Measurements on unstrained GaN (P63mc) find a band gap of 3.36 eV (300 K, direct). Within r2SCAN, wurtzite GaN (space group P63mc) (+2.4% uniaxial strain along [1-100]) is found to have a theoretical bandgap of 2.16 eV.
A two-dimensional structure of antimony sulfide (Sb2S3) was studied in HSE06@PBE, where its theoretical bandgap equals 1.82 eV.
Within PBE, CsLuC2O6 (space group No. 15) (under 5 GPa pressure) is found to have a theoretical bandgap of 4.59 eV.
MgGeSi2P4 (space group No. 82) was studied in AM05, where its theoretical bandgap equals 0.00 eV.
SnGe3SSe3 (space group No. 6) (under 2 GPa pressure) was studied in rev-vdW-DF2, where its theoretical bandgap equals 0.44 eV.
Co3Ni3Cu2 (space group No. 25) was studied in WC, where its theoretical bandgap equals 0.00 eV.
Within HSE06@PBE, Ga5AlN6 (space group No. 146) is found to have a theoretical bandgap of 3.56 eV.
Within PBE, WMoGe2Si2 (space group No. 38) (under biaxial strain of +3% in the (001) plane) is found to have a theoretical bandgap of 0.00 eV.
When GeO2 (P42/mnm) is measured, the band gap is 4.68 eV (rutile, 10 K, optical absorption). argutite (germania) was studied in LDA, where its theoretical bandgap equals 1.51 eV.
Experiment gives MgZn3O4 (alloy, P63mc) a band gap of 3.83 eV (film, optical absorption). MgZn3O4 (space group No. 38) (under biaxial strain of -3.6% in the (010) plane) was studied in PBE0@PBE, where its theoretical bandgap equals 3.86 eV.
Within HSE06, a two-dimensional structure of CdBiSbTe4 (at the lattice parameters of MnBiSbTe4) is found to have a theoretical bandgap of 0.88 eV.
InAlSb2 (space group No. 115) (+2.4% [001] uniaxial strain) was studied in GW (G0W0 from LDA), where its theoretical bandgap equals 0.93 eV.